First-principles data

Calculations on trigonal Ca(OH)2 (P-3m1, No. 164) with revPBE, Reuss's bound, as under hydrostatic pressure yield a bulk modulus B_0 of 5 GPa. As measured, it has a bulk modulus of 32.2 GPa (single crystal, Brillouin scattering).
With DFT (LDA), we obtain for hexagonal sodium oxide Na2O2 (P-62m, No. 189) an a-axis lattice constant of 6.057 angstrom and a lattice parameter c of 4.328 angstrom. In experiments on Na2O2 (P-62m), a = 6.22, c = 4.47 Å.
With rev-vdW-DF2, we obtain for tetragonal hafnium silicide Hf3Si2 (P4/mbm, No. 127) a formation energy of -0.79 eV per atom.
With DFT (LDA), we obtain for chalcopyrite CuInTe2 an a-axis lattice constant of 6.114 angstrom and a lattice parameter c of 12.246 angstrom. Measurements on it find a = 6.17 Å (chalcopyrite, 300 K).
Calculations on ferroelectric Sn2P2S6 with r2SCAN0 (remark: it relaxed far from the starting structure) yield a theoretical energy band gap of 3.76 eV.
With revPBE+D3, we obtain for zinc-blende CdTe (F-43m) an orientation-averaged shear modulus G of 11.4 GPa, an E (polycrystalline average) of 31.2 GPa, a Poisson coefficient ν in the isotropic approximation of 0.373, an elastic tensor component C11 of 49.3 GPa, an elastic tensor component C12 of 36.5 GPa and an elastic tensor component C13 of 36.5 GPa. In experiments on it, the shear modulus is 14.2 GPa, the Young's modulus is 37 GPa (zincblende), the Poisson's ratio is 0.41 (zincblende), the C11 is 53.3 GPa (cubic, single crystal, 300 K, ultrasonic or resonance frequency) and the C12 is 36.8 GPa (298 K).
With DFT-HSE06, we obtain for delafossite CuInO2 (R-3m, No. 166) (remark: the highest polar mode's) a long-wavelength transverse optical (TO) phonon frequency of 611 1/cm.
Calculations on orthorhombic cesium samarium cadmium selenide CsSmCdSe3 (Cmcm, No. 63) with r2SCAN-L yield an a-axis lattice constant of 4.340 angstrom, a cell parameter along the b axis of 16.017 angstrom and a lattice parameter c of 11.301 angstrom. In experiments on it, a = 4.3, b = 15.779, c = 11.201 Å (153 K, diffraction, on the paper's own axes).